DFT results

| formula | space group | case | experiment | functional | average volume per atom [Å^3/atom] |
|---|---|---|---|---|---|
| hcp Cu | P6$_{3}$/mmc | - | Cu (Fm-3m): volume = 11.81 Å³/atom (diffraction) | GFN1-xTB (tight binding) | 14.0 |
| TaW | Cmmm | -1.2% biaxial strain in the (001) plane | - | EAM (force field) | 16.5 |
| orthorhombic tridymite (SiO$_{2}$) | C222$_{1}$ | -1% uniaxial strain parallel to [001] | unstrained SiO2 (C2221): volume = 15.08 Å³/atom (diffraction) | Tersoff (force field) | 15.6 |
| Pb3ZrTi2O9 | Cmm2 | +2.4% uniaxial strain along [010] | - | MACE-MPA-0 (machine-learned potential) | 14.5 |